{"formula": "Li4O3", "sg": "R-3m", "xc": "r²SCAN", "mean atomic volume [Å³/atom]": 9.8}
{"formula": "ZnMnCrTe3", "sg": "P3m1", "xc": "r2SCAN+rVV10", "mean atomic volume [Å³/atom]": 25.2}
{"formula": "La2PdAgBi4", "sg": "P4/nmm", "xc": "r2SCAN+rVV10", "mean atomic volume [Å³/atom]": 27.6}
{"formula": "ZrNb3Fe8", "sg": "P3m1", "xc": "r²SCAN", "mean atomic volume [Å³/atom]": 14.0}
{"formula": "PbZr3O2", "sg": "C2/m", "xc": "r2SCAN+rVV10", "mean atomic volume [Å³/atom]": 16.8}
{"formula": "PtSnSe3", "sg": "Pnma", "xc": "rev-vdW-DF2", "mean atomic volume [Å³/atom]": 23.3}
{"formula": "TlSbTe2", "sg": "R-3m", "xc": "r2SCAN+rVV10", "mean atomic volume [Å³/atom]": 33.1}
{"formula": "RbK2LiGe2Si2", "sg": "Pmmn", "xc": "r²SCAN", "mean atomic volume [Å³/atom]": 30.3}
{"formula": "Mn2NiCuAl2", "sg": "C2/m", "xc": "r²SCAN", "mean atomic volume [Å³/atom]": 13.5}
{"formula": "MgVSiO4", "sg": "Imma", "xc": "r2SCAN+U", "mean atomic volume [Å³/atom]": 9.7}
{"formula": "Cu2IrO4", "sg": "P21", "xc": "r²SCAN", "mean atomic volume [Å³/atom]": 10.3}
{"formula": "NaGaH4 (sodium tetrahydridogallate)", "sg": "Cmcm", "xc": "r²SCAN", "mean atomic volume [Å³/atom]": 13.0, "experimental value": "volume = 13.32 Å³/atom (diffraction)"}